Simulation summary

Crystal; Space group; Case; Theory; Remark; Theoretical Eg [eV]; measured
In2HgS4; Fd-3m; -; HSE06+D3; -; 1.68; band gap = 2.0 eV (spinel, 300 K, direct, optical)
tetragonal AuCsI3 perovskite; I4/mmm; -; r2SCAN; -; 0.79; band gap = 1.31 eV
Fe2YbO4; R-3m; -; B3LYP; -; 0.00; Fe2YbO4 (R-3m): optical gap = 0.1 eV (approximate, linear extrapolation of absorption edge, epitaxial film on YSZ, optical absorption)
VNa3B6O13; P212121; -; PBE0; it relaxed far from the starting structure; 6.18; -
marcasite-type RuSb2; -; with r2SCAN cell and atomic positions; HISS; -; 0.76; band gap = 0.3 eV (powder, 300 K, thermal activation of conductivity)
Mo3Mn2O8; P63mc; -; PBE0; -; 3.40; -
rock-salt CaS; Fm-3m; -; vdW-DF-cx; -; 2.27; band gap = 4.43 eV (roughly, an indirect gap between Γ and X, at an unstated temperature)
Ti2Sm2O5S2; I4/mmm; with r2SCAN cell and atomic positions; HSE06; 4f levels left out; 1.97; band gap = 2.13 eV
AlCaSiN3; Cc; -; HSE06; -; 4.75; AlCaSiN3 (orthorhombic, Cmc21): band gap = 4.91 eV
Sn2BaS5; Pccn; -; AM05; -; 1.62; Sn2BaS5 (orthorhombic): band gap = 2.35 eV (single crystal, approximate value)
pyrochlore Ti2Yb2O7; -; -; optB88-vdW; -; 0.00; -
ScCl3; R-3; -; r2SCANh; -; 5.11; -
Zn3P2S8; P-4n2; with r2SCAN cell and atomic positions; G₀W₀@HSE06; -; 4.38; band gap = 3.12 eV (optical)
NbCsB2O6; Pmn21; with r2SCAN cell and atomic positions; G₀W₀@r2SCAN, plus r2SCAN's shift by spin-orbit coupling; -; 5.80; -
calcite CaCO3; R-3c; -; optB86b-vdW; -; 5.08; -
LuCd4O(BO3)3; Cm; -; r2SCANh; -; 3.53; -
alpha-B6O; -; -; B3LYP; -; 3.50; -
CaSiN2; Pbca; with r2SCAN cell and atomic positions; r2SCAN0; -; 5.80; optical gap = 4.16 eV (orthorhombic, powder, diffuse reflection spectrum)
TeCl4; C2/c; -; HSE06+D3; -; 3.88; -
CeNaP2Se6; P21/c; structure relaxed with r2SCAN+rVV10; r2SCANh; -; 2.68; -
chalcopyrite ZnSiP2; I-42d; -; LDA; -; 1.11; band gap = 2.1 eV (chalcopyrite)
VOCl; Pmmn; -; B3LYP; it relaxed far from the starting structure; 3.22; band gap = 2.0 eV (bulk)
orthorhombic PbCsBr3; Pnma; structure relaxed with r2SCAN+rVV10; DD-r2SCANH with spin-orbit coupling; -; 2.33; -
HgIn2Se4; I-4; -; LDA; -; 0.40; band gap = 1.45 eV